{"compound": "MnCoB2", "space_group": "Pmc2_1, orthorhombic", "system": "at 2 GPa", "method": "DFT-LDA", "density of states within about 0.2 eV of the Fermi level [states/eV per atom]": 0.935, "spin polarisation near the Fermi level [%]": 1.43, "largest spin moment on one atom [μB]": 0.966}
{"compound": "MgCo4Ga3", "space_group": "R-3m, rhombohedral", "method": "PET-OMat-S (machine-learned potential)", "formation energy [eV per atom]": -0.23}
{"compound": "Co3Al2B2", "space_group": "Cmmm, orthorhombic", "method": "r2SCAN meta-GGA", "remark": "without LO-TO splitting", "highest zone-center phonon frequency [cm⁻¹]": 886}
{"compound": "strontium peroxide", "space_group": "Pa-3, cubic", "method": "r2SCAN meta-GGA", "volume [Å³ per atom]": 16.0, "experimental value": "SrO2 (I4/mmm): volume 13.76 Å³/atom (diffraction)"}
{"compound": "IrAgCu2Co4", "space_group": "P3m1", "method": "GGA-PBEsol", "density of states within about 0.2 eV of the Fermi level [states/eV per atom]": 0.744, "spin polarisation near the Fermi level [%]": -56.48, "largest spin moment on one atom [μB]": 1.861}
{"compound": "Se", "space_group": "Cmme", "method": "r²SCAN+D3(BJ)", "volume [Å³ per atom]": 29.7, "experimental value": "Se (P21/c): volume 29.81 Å³/atom (299 K, diffraction)"}
{"compound": "Zr6CBi", "space_group": "R-3, rhombohedral", "method": "DFT-LDA", "volume [Å³ per atom]": 20.2}
{"compound": "CuSn2Sb3", "space_group": "Cc, monoclinic", "method": "HLE17", "calculated band gap [eV]": 0.00}
{"compound": "Ti2MnPt2CuSn2", "space_group": "P-4m2, tetragonal", "method": "GGA-PBEsol", "density [g/cm³]": 11.25, "mean distance to the nearest neighbour [Å]": 2.762, "lattice constant a [Å]": 4.060, "lattice constant c [Å]": 7.539, "mean distance from the Sn site to its 8 nearest neighbours [Å]": 2.770}
{"compound": "ordered Ge0.5Sn0.5Se0.75Te0.25", "space_group": "P4mm, tetragonal", "method": "HSE06 hybrid DFT", "calculated smallest direct gap [eV]": 0.587}
{"compound": "Be3Mg3SeTe5", "space_group": "P3m1, trigonal", "method": "MACE-MPA-0 (machine-learned potential)", "bulk modulus [GPa]": 52}
{"compound": "ScV2", "space_group": "P6/mmm, hexagonal", "system": "+2% biaxial strain in the (0001) plane", "method": "HSE06 hybrid DFT", "density of states within about 0.2 eV of the Fermi level [states/eV per atom]": 0.557, "mean Fermi velocity [10⁵ m/s]": 4.168, "mean in-plane stress, positive in tension [GPa]": 5.535}
{"compound": "ordered Cd0.5Zn0.5Te", "space_group": "P-4m2, tetragonal", "system": "+3% uniaxial strain along [110]", "method": "PET-OMAD-S (machine-learned potential)", "energy relative to the unstrained cell [meV/atom]": 2.738, "uniaxial stress, positive in tension [GPa]": 0.962}
{"compound": "Si2H7NS", "space_group": "Cc", "system": "+0.75% biaxial strain in the (001) plane", "method": "DFT-LDA", "mean electron effective mass [electron masses]": 0.60}
{"compound": "carbon diselenide", "space_group": "Pa-3, cubic", "method": "r²SCAN+rVV10", "mean electron effective mass [electron masses]": 1.74}
{"compound": "Si6H16O4P2", "space_group": "P-1, triclinic", "method": "rVV10", "calculated smallest direct gap [eV]": 3.463}
{"compound": "C7H5NO5", "space_group": "P-1, triclinic", "system": "-0.75% biaxial strain in the (001) plane", "method": "r²SCAN+D3(BJ)-ATM", "volume [Å³ per atom]": 9.6, "experimental value": "unstrained C7H5NO5 (P-1): volume 9.91 Å³/atom (120 K, diffraction)"}
{"compound": "Mg4SSe2Te", "space_group": "Ama2", "method": "PET-OMat-S (machine-learned potential)", "shear modulus (Hill average) [GPa]": 14.60, "Young's modulus (Hill average) [GPa]": 39.44, "highest zone-centre vibration of the computed cell [cm⁻¹]": 317.1, "energy relative to the I-42m order [meV/atom]": 12.63, "Poisson's ratio (Hill average)": 0.351, "longitudinal speed of sound in a polycrystal [km/s]": 4.516}
{"compound": "Ge3Sn4C5", "space_group": "P3m1, trigonal", "method": "GGA-PBEsol", "formation energy [eV per atom]": 0.80}
{"compound": "ordered Nb0.5Ta0.5S0.25Se1.75", "space_group": "P3m1, trigonal", "method": "HSE06+D3(BJ)", "calculated band gap [eV]": 0.00}
{"compound": "Ag2InAsS4", "space_group": "Ama2, orthorhombic", "method": "HSE06 hybrid DFT", "remark": "doubtful: the cells may differ in a second way, such as a distortion that only some of them made, so their differences needn't come from the stated change", "calculated band gap [eV]": 2.39}
{"compound": "InAl3AsSb3", "space_group": "R3m", "method": "r2SCAN meta-GGA", "hole mass (harmonic mean over directions) [m_e]": 0.167}
{"compound": "MnFePtNi9", "space_group": "P4mm, tetragonal", "system": "-3.6% biaxial strain in the (001) plane", "method": "GGA-PBEsol", "lattice constant a [Å]": 3.410, "lattice constant c [Å]": 11.02, "density [g/cm³]": 10.81, "mean distance to the nearest neighbour [Å]": 2.411, "shortest distance from Ni to its first shell of neighbours [Å]": 2.411, "longest distance from Ni to its first shell of neighbours [Å]": 2.573}
{"compound": "AgCuCdSiSe4", "space_group": "I-4, tetragonal", "method": "PET-OMat-S (machine-learned potential)", "lowest optical phonon at the zone centre (negative if imaginary) [cm⁻¹]": 36.07}